DFT results

formula & symmetry & system & method & remark & calculated Eg [eV] & observed \\
\hline
K2PdSe10 & #55 & geometry optimized at the r²SCAN+rVV10 level & r²SCANh & - & 1.6 & - \\
ScSI & #59 & - & BLYP & it relaxed far from the starting structure & 1.9 & - \\
vacancy-ordered double perovskite Rb2SnBr6 & Fm-3m & on the r2SCAN+rVV10 structure & PBE0 & - & 2.9 & - \\
tetragonal CsAuI3 perovskite & - & geometry optimized at the r²SCAN+rVV10 level & HISS & - & 0.9 & band gap 1.06 eV (powder, optical absorption edge) \\
monoclinic NaSbS2 & #15 & - & r²SCAN0 & - & 2.5 & optical gap 1.73 eV (at room temperature, by diffuse reflectance, on a powder) \\
zircon-type ZrSiO4 & - & at the r²SCAN equilibrium geometry & LC-ωPBE & - & 12.3 & band gap 6.5 eV (body-centred tetragonal, approximate) \\
BaMn2Sb2 & I4/mmm & - & B3LYP & - & 1.5 & band gap 0.41 eV (tetragonal ThCr2Si2-type, four-probe electrical resistivity) \\
Cs2Hg3S4 & Ibam & - & BEEF-vdW & - & 1.8 & band gap 2.8 eV \\
orthorhombic LaFeO3 & Pnma & on the r2SCAN+U structure & G₀W₀@HSE06 with spin-orbit coupling & - & 4.3 & - \\
claudetite (As2O3) & - & geometry optimized at the r²SCAN+rVV10 level & PBEsol-1/2 & - & 4.4 & band gap 4.0 eV (monoclinic) \\
foordite (SnNb2O6) & - & at the r²SCAN equilibrium geometry & DD-r²SCANH with spin-orbit coupling & - & 2.8 & band gap 2.3 eV \\
BeTe & #216 & at the r²SCAN equilibrium geometry & G₀W₀@PBE & - & 3.1 & band gap 2.8 eV (zinc blende, 300 K, indirect, optical reflection) \\